Simulation summary

When ordered GaAs0.8Sb0.2 (space group I-4) is calculated with DFT (PBEsol) (remark: doubtful: the gap is so narrow that the bands may be inverted), the hole mass (harmonic mean over directions) is 0.050 m_e.

We ran DFT (PBEsol) on RbTlPdF3Br (space group Pm) (-1% biaxial strain in the (001) plane) and found that its static dielectric constant is 11.1.

When B2 MgLa (space group Pm-3m) is calculated with r2SCAN meta-GGA, the elastic constant C44 is 36.77 GPa, the Poisson's ratio (Hill average) is 0.247, the longitudinal speed of sound in a polycrystal is 3.802 km/s, the transverse speed of sound in a polycrystal is 2.204 km/s and the elastic Debye temperature is 230.9 K.

In experiments on AlN (F-43m), the highest zone-centre phonon is 646 cm⁻¹ (film, infrared spectroscopic ellipsometry). We ran r2SCAN meta-GGA on AlN (+1.12% shear strain between [0001] and [11-20]) (remark: without LO-TO splitting) and found that its highest zone-center phonon frequency is 740 cm⁻¹.